Simulation summary

When orthorhombic BaCaMg$_4$P$_4$ (space group No. 67) is calculated with GGA-PBEsol, the volume is 22.2 Å³ per atom.

We ran r²SCAN on triclinic Cr$_4$Al$_{11}$ (space group No. 2) (P = 8 GPa) (remark: doubtful: the cells may differ in a second way, such as a distortion that only some of them made, so their differences needn't come from the stated change) and found that its volume is 13.5 Å³ per atom.

We ran r2SCAN+D3(BJ)-ATM on orthorhombic Y$_6$Au$_4$AlGa (space group No. 69) and found that its volume is 22.9 Å³ per atom.

We ran HSE12s on WCo7 (space group Fm-3m) (remark: doubtful) and found that its volume is 13.6 Å³ per atom.

When tetragonal Cd$_5$SSe$_4$ (space group No. 87) is calculated with r²SCAN, the volume is 22.6 Å³ per atom.

When monoclinic MgHg$_2$STe$_2$ (space group No. 8) (P = 2 GPa) is calculated with r²SCAN, the volume is 30.0 Å³ per atom.

When Cs6OSe2 (space group P-3m1) (at 0.5 GPa) is calculated with WC, the volume is 34.9 Å³ per atom.

We ran r²SCAN on KCd2Mg2As3 (space group R-3m) and found that its volume is 25.8 Å³ per atom.

When triclinic SrAg$_2$BiF$_8$ (space group No. 2) is calculated with r²SCAN, the volume is 15.1 Å³ per atom.

We ran GGA-PBEsol on rhombohedral AuVS$_2$ (space group No. 166) (P = 5 GPa) and found that its volume is 15.5 Å³ per atom. Experimentally, AuVS2 (P63/mmc) at ambient pressure has a volume of 16.49 Å³/atom (diffraction).

When cubic CoAl$_2$ (space group No. 225) is calculated with PET-OMat-S (machine-learned potential), the volume is 15.1 Å³ per atom.

We ran r²SCAN on tetragonal CoNi$_{12}$Ga$_3$ (space group No. 123) and found that its volume is 11.0 Å³ per atom.

We ran r²SCAN on triclinic Mg$_3$Zn$_3$S$_5$Se (space group No. 1) (+2.4% uniaxial strain parallel to [100]) and found that its volume is 21.7 Å³ per atom.

When cubic YGaO$_3$ (space group No. 221) is calculated with r²SCAN, the volume is 11.0 Å³ per atom.

When rhombohedral PbMgS$_2$ (space group No. 166) (P = 1.5 GPa) is calculated with PET-OMat-S (machine-learned potential), the volume is 21.8 Å³ per atom.

When tetragonal Rh$_3$IrAl$_4$ (space group No. 123) is calculated with LAK, the volume is 13.6 Å³ per atom.